{"compound": "rock-salt SrSe", "space_group": "Fm-3m", "method": "PET-OMat-S (machine-learned potential)", "average lattice thermal conductivity at 300 K [W/m·K]": 12.09, "average κ_L at 300 K (isotopically pure) [W/m·K]": 12.80}
{"compound": "TiNbMoC2", "space_group": "R3m", "method": "r²SCAN", "lowest Γ-point phonon frequency excluding acoustic modes (imaginary reported as negative) [cm-1]": 146.0}
{"compound": "zinc-blende InP", "space_group": "F-43m", "method": "GLLB-SC", "harmonic mean of the directional hole effective masses [m_0]": 0.181, "experiment": "hole mass 0.64 m_e (weighted average)"}
{"compound": "bcc Nb", "method": "GGA-PBEsol", "mean density of states in a window of roughly ±0.2 eV centred on E_F [states/eV per atom]": 1.471, "average Fermi velocity [10⁵ m/s]": 5.745, "C11 [GPa]": 269.0, "C12 [GPa]": 140.5, "orientationally averaged unscreened plasma frequency [eV]": 9.428, "bulk resistivity × MFP, directional mean [10⁻¹⁶ Ω m²]": 3.832, "experiment": "C11 246 GPa (single crystal, 300 K), C12 132 GPa (bcc), plasma energy 7.91 eV (from infrared Drude fit, optical), product of resistivity and mean free path 3.72 10⁻¹⁶ Ω m² (the material constant of Mayadas et al.)"}
{"compound": "hexagonal close-packed Mg", "method": "r²SCAN", "phonon-limited basal-plane resistivity at 300 K [micro-ohm cm]": 4.398, "300 K lattice-scattering resistivity along c [micro-ohm cm]": 3.717, "electron-phonon coupling constant λ": 0.230, "mean free path of electrons at 300 K [nm]": 26.91, "experiment": "resistivity 4.54 μΩ cm (single crystal, in the basal plane, 291 K), resistivity 3.85 μΩ cm (single crystal, along c, 298 K), electron–phonon coupling constant 0.35 (empirical, from tunnelling, Tc and specific heat)"}
{"compound": "SiSn", "space_group": "P63mc", "system": "(0001) biaxial strain, ε = +1.5%", "method": "r²SCAN", "energy relative to the unstrained structure [meV atom⁻¹]": 5.762, "half-trace of the in-plane stress tensor (compression negative) [GPa]": 2.213}
{"compound": "TaMo", "space_group": "Pm-3m", "method": "PET-OMAD-S (machine-learned potential)", "remark": "without LO-TO splitting", "highest optical phonon frequency at Γ [cm-1]": 226}
{"compound": "HgZnS2", "space_group": "P3m1", "method": "r²SCAN", "volume per atom [A^3/atom]": 22.6}
{"compound": "BN", "space_group": "F-43m", "system": "at 4 GPa", "method": "r²SCAN", "volume per atom [A^3/atom]": 5.8, "experiment": "BN (F-43m) at ambient pressure: volume 5.91 Å³/atom (diffraction)"}
{"compound": "W3Ru", "space_group": "Pm-3m", "method": "GGA-PBEsol", "mass density [g cm⁻³]": 17.79, "average nearest-neighbor distance [Å]": 2.782, "cell length a [Å]": 3.935, "Ru-site bond length averaged over the 12 nearest neighbours [Å]": 2.782}
{"compound": "TiRhCuAl", "space_group": "P4mm", "method": "GGA-PBEsol", "C13 [GPa]": 147.9, "C33 [GPa]": 204.7, "C44 [GPa]": 102.1, "orientationally averaged unscreened plasma frequency [eV]": 4.363, "bare in-plane plasma frequency ω_p,ab [eV]": 4.348, "c-axis unscreened plasma energy [eV]": 4.394}
{"compound": "cubic RbMgF3", "method": "GGA-PBEsol", "volume per atom [A^3/atom]": 13.3}
{"compound": "rock-salt LiCl", "system": "pressure: 2.5 GPa", "method": "GGA-PBEsol", "remark": "without LO-TO splitting", "highest optical phonon frequency at Γ [cm-1]": 250, "experiment": "LiCl (Fm-3m): highest zone-centre phonon 201 cm⁻¹ (film, far-infrared transmission)"}
{"compound": "BeO", "space_group": "P42/mnm", "system": "shear strain of +0.75% between the [100] and [001] directions", "method": "PBEsol+D3(BJ)", "energy relative to the unstrained structure [meV atom⁻¹]": 0.158, "shear stress [GPa]": 0.983}
{"compound": "zinc-blende CuCl", "space_group": "F-43m", "method": "GGA-PBE", "electron effective mass [m_0]": 0.20, "experiment": "electron mass 0.43 m_e (experimental value from a literature table)"}
{"compound": "Ti2Mo3", "space_group": "R-3m", "method": "r²SCAN", "mean density of states in a window of roughly ±0.2 eV centred on E_F [states/eV per atom]": 0.946, "orientationally averaged unscreened plasma frequency [eV]": 4.285, "c-axis unscreened plasma energy [eV]": 4.550, "bulk resistivity × MFP, directional mean [10⁻¹⁶ Ω m²]": 10.78, "bulk resistivity × MFP, basal plane [10⁻¹⁶ Ω m²]": 11.09, "out-of-plane (c-axis) ρλ product [10⁻¹⁶ Ω m²]": 10.21}
{"compound": "Y2C", "space_group": "R-3m", "system": "pressure: 6 GPa", "method": "GGA-PBEsol", "bulk resistivity × MFP, basal plane [10⁻¹⁶ Ω m²]": 13.66, "out-of-plane (c-axis) ρλ product [10⁻¹⁶ Ω m²]": 24.21}
{"compound": "vacancy-ordered double perovskite Cs2TeCl6", "space_group": "Fm-3m", "method": "GGA-PBEsol", "Voigt-Reuss-Hill Poisson ratio ν_VRH": 0.264, "longitudinal acoustic velocity (polycrystalline average) [km/s]": 2.336, "transverse elastic wave velocity in the polycrystal [km/s]": 1.324, "Debye temperature Θ_D from the average sound velocity [K]": 138.7}
{"compound": "damiaoite (PtIn2)", "method": "GGA-PBEsol", "remark": "without LO-TO splitting", "highest optical phonon frequency at Γ [cm-1]": 139}
{"compound": "AlB2-type NbB2", "space_group": "P6/mmm", "method": "r²SCAN", "volume per atom [A^3/atom]": 9.2}
{"compound": "diamond-cubic Ge", "space_group": "Fd-3m", "method": "GGA-PBE", "incompressibility [GPa]": 60, "experiment": "bulk modulus 75 GPa (diamond, single crystal, adiabatic)"}
{"compound": "2H-SiC", "space_group": "P63mc", "system": "pressure: 3 GPa", "method": "GFN1-xTB (tight binding)", "lowest Γ-point phonon frequency excluding acoustic modes (imaginary reported as negative) [cm-1]": 231.7}
{"compound": "MgO", "space_group": "Fm-3m", "system": "uniaxial strain ∥ [001]: -0.8%", "method": "GGA-PBEsol", "remark": "without LO-TO splitting", "highest optical phonon frequency at Γ [cm-1]": 420, "experiment": "unstrained MgO (rocksalt, Fm-3m): highest zone-centre phonon 396.5 cm⁻¹ (single crystal, 295 K, infrared reflectance)"}
{"compound": "Li2CuSn", "space_group": "F-43m", "method": "LDA", "mean density of states in a window of roughly ±0.2 eV centred on E_F [states/eV per atom]": 0.244, "average Fermi velocity [10⁵ m/s]": 10.38, "shear modulus (VRH average) [GPa]": 41.68, "Young's modulus E in the Hill approximation [GPa]": 104.0, "C11 [GPa]": 96.45, "C12 [GPa]": 55.06}